Computed values

Crystal	Space group	System	experiment	Functional	Remark	Result
hexagonal tungsten molybdenum carbide (WMo$_{6}$C$_{7}$)	#187	vanadium substituting for Mo (site 1 of 3), 16.7% V	-	PBE	-	N(E) within ~0.4 eV of E$_{F}$ 0.325 states/eV per atom
monoclinic Cu1 Ga1 S1 Se1	#9	I substituting for S, under +0.75% of biaxial strain in the (001) plane ({001} on the underlying tetragonal axes), 1 in 8	-	vdW-DF-C09	doubtful: it includes the strain energy of another functional's geometry	substitution energy E$_{sub}$ 1.7 eV
orthorhombic Ge1 O8 Sn3	#71	Bi substituting for Sn (site 2 of 2), 1 in 6	-	PBEsol	-	unit cell dimension a 6.355 Å; unit cell dimension b 6.687 Å; c-axis lattice parameter 6.714 Å; average distance from the dopant site to its 6 nearest neighbors 2.166 Å; relative change in volume per atom 3.280 %
IrPtGeSi	Pmc21	-	-	PET-OMAD-S (machine-learned potential)	-	E$_{f}$ -0.6 eV per atom
Hf2Zr2C3N	R-3m	Bi substituting for Hf, 1 in 8	-	LDA	-	N(E) within ~0.4 eV of E$_{F}$ 0.142 states/eV per atom
orthorhombic hafnium titanium tin oxide (Hf$_{2}$TiSnO$_{8}$)	#71	-	-	PBE	-	effective mass of electrons 0.76 m0
Cs2LiGaH4F2	C2/m	-	-	PET-MAD-S 1.6 (machine-learned potential)	-	shear modulus (VRH average) 11.98 GPa; E$_{VRH}$ 30.18 GPa; maximum zone-centre phonon frequency ω$_{max}$ of the modelled cell 1493 cm-1; ΔE$_{mix}$ vs. P-3m1 Cs$_{2}$LiGaF$_{6}$ and P-3m1 Cs$_{2}$LiGaH$_{6}$ -9.619 meV atom⁻¹; Poisson's ratio (Hill) 0.259; longitudinal wave velocity of the polycrystalline aggregate 3.107 km/s
α-GeSe	#62	ultrathin sheet, 2 layers	GeSe (Pnma): electron affinity 4.27 eV (ionisation energy less the band gap)	HSE06@PBE	-	CBM depth below vacuum 3.3 eV
orthorhombic C1 N2 Ta3(010) slab	#38	9.2 Å film	-	PBE	-	N(E) within ~0.2 eV of E$_{F}$ 0.477 states/eV per atom
hexagonal tungsten molybdenum nitride (WMoN$_{2}$)	#194	-	-	PET-MAD-S 1.6 (machine-learned potential)	-	K$_{0}$ 299 GPa
orthorhombic yttrium manganese aluminum antimonide (Y$_{2}$Mn$_{2}$AlSb)	#38	(010) surface plane, 5.9 Å film	-	PBEsol	-	computed band gap 0.0 eV
Cd2ZnTe3	Cmc21	(110) surface, 4.4 Å film	-	HSE06@PBE	-	ionization potential 6.1 eV